First-principles data

orthorhombic LuLaTe₆ (#38), 2D sheet, 2 monolayers by PBE+D3(BJ) (remark: doubtful) => density of states within about 0.2 eV of the Fermi level 0.255 states/eV per atom
orthorhombic TaW₂ (#69) by r2SCAN => density of states within about 0.2 eV of the Fermi level 0.440 states/eV per atom, mean Fermi velocity 7.483 10⁵ m/s
tetragonal LaPtGe(110) slab (#109), thickness t = 6.1 Å by PBEsol => density of states within about 0.2 eV of the Fermi level 0.719 states/eV per atom
trigonal Ti₂NbAl₃(10-10) slab (#164), thickness t = 15.6 Å by LDA => density of states within about 0.2 eV of the Fermi level 0.793 states/eV per atom
half-Heusler MgCuBi by PBEsol => density of states within about 0.2 eV of the Fermi level 0.190 states/eV per atom, mean Fermi velocity 7.834 10⁵ m/s
orthorhombic ordered Hf₀.₂Ti₀.₈N(001) slab (#71), thickness t = 22.7 Å by PBEsol => density of states within about 0.2 eV of the Fermi level 0.424 states/eV per atom
orthorhombic TaWMo(010) slab (#38), thickness t = 9.0 Å by vdW-DF-cx (remark: doubtful: the k-mesh, or the interpolation on it, may be too coarse) => density of states within about 0.2 eV of the Fermi level 0.714 states/eV per atom
CoPd3 (Pm-3m), (111) surface, 8.9 Å film by LDA (VWN) (remark: doubtful) => density of states within about 0.2 eV of the Fermi level 1.749 states/eV per atom
monoclinic CuBr₂ (#12), 2D sheet, 4 monolayers by PBE+D3(BJ) => density of states within about 0.2 eV of the Fermi level 0.688 states/eV per atom
CaF2-type CoSi₂ by PBE => density of states within about 0.2 eV of the Fermi level 0.354 states/eV per atom, mean Fermi velocity 7.316 10⁵ m/s
monoclinic Hf₂Ta₃ (#12) by PBE => density of states within about 0.2 eV of the Fermi level 1.304 states/eV per atom
Nb by optB86b-vdW => density of states within about 0.2 eV of the Fermi level 1.517 states/eV per atom, mean Fermi velocity 5.613 10⁵ m/s
orthorhombic Ta₂NbGe₆ (#21) by r2SCAN => density of states within about 0.2 eV of the Fermi level 0.369 states/eV per atom
tetragonal Ti₂Ag(001) slab (#139), thickness t = 17.9 Å by r2SCAN+rVV10 => density of states within about 0.2 eV of the Fermi level 1.149 states/eV per atom
ScSb, (001) surface slab, about 12 Å thick, with aluminum in place of the outermost scandium by PBE => density of states within about 0.2 eV of the Fermi level 0.426 states/eV per atom
monoclinic Mo₂CoS₄(100) slab (#12), thickness t = 11.3 Å by PBE => density of states within about 0.2 eV of the Fermi level 0.614 states/eV per atom
hexagonal Mn₃Sn (#194) by PBE => density of states within about 0.2 eV of the Fermi level 0.867 states/eV per atom, spin polarisation near the Fermi level -0.04 %, largest spin moment on one atom 1.736 μB; vs lab value: ordered moment = 3 μB (hexagonal, AB-stacked breathing kagome, for Mn, neutron diffraction)
rocksalt ZrN(001) slab (#225), thickness t = 9.1 Å by LDA => density of states within about 0.2 eV of the Fermi level 0.422 states/eV per atom
PtPd2Bi3 (R-3c), (11-20) surface, 11.2 Å film by PBEsol (remark: doubtful) => density of states within about 0.2 eV of the Fermi level 0.678 states/eV per atom
W2MoN3 (Cm), (010) surface, 7.2 Å film by r2SCAN+D3(BJ)-ATM => density of states within about 0.2 eV of the Fermi level 0.537 states/eV per atom
hexagonal TaN (#194) by PBE => density of states within about 0.2 eV of the Fermi level 0.259 states/eV per atom, mean Fermi velocity 4.791 10⁵ m/s
cubic MoRuSi(110) slab (#216), thickness t = 10.2 Å by PBEsol => density of states within about 0.2 eV of the Fermi level 0.648 states/eV per atom
Pd3In (Pm-3m) by r2SCAN => density of states within about 0.2 eV of the Fermi level 0.698 states/eV per atom, mean Fermi velocity 3.944 10⁵ m/s
1T-Nb₂CS₂ (#164), 2D sheet, 3 monolayers by PBE+D3(BJ) => density of states within about 0.2 eV of the Fermi level 0.284 states/eV per atom
rhombohedral PdNi(11-20) slab (#166), thickness t = 6.7 Å by PBEsol => density of states within about 0.2 eV of the Fermi level 1.693 states/eV per atom, spin polarisation near the Fermi level -78.09 %, largest spin moment on one atom 0.879 μB
tetragonal BaNi2As2 (I4/mmm) by PW91 => density of states within about 0.2 eV of the Fermi level 0.761 states/eV per atom
rhombohedral NbSe₂ (#166) by PBE+D3(BJ) => density of states within about 0.2 eV of the Fermi level 0.587 states/eV per atom, mean Fermi velocity 4.772 10⁵ m/s
NaAlSi, (100) surface slab, about 8 Å thick, with tin in place of the outermost aluminum by PBE+D3(BJ) (remark: doubtful) => density of states within about 0.2 eV of the Fermi level 0.158 states/eV per atom
CaBi2 (Cmcm), (001) surface, 11.3 Å film by rSCAN => density of states within about 0.2 eV of the Fermi level 0.565 states/eV per atom
tetragonal LiAg₂Cd(110) slab (#123), thickness t = 4.5 Å by PBE+D3(BJ) => density of states within about 0.2 eV of the Fermi level 0.448 states/eV per atom
CuGa2SiN4 (P-6m2), (11-20) surface, 4.8 Å film by PBE => density of states within about 0.2 eV of the Fermi level 0.366 states/eV per atom
rhombohedral RuCoAl₄ (#166) by PBE => density of states within about 0.2 eV of the Fermi level 0.508 states/eV per atom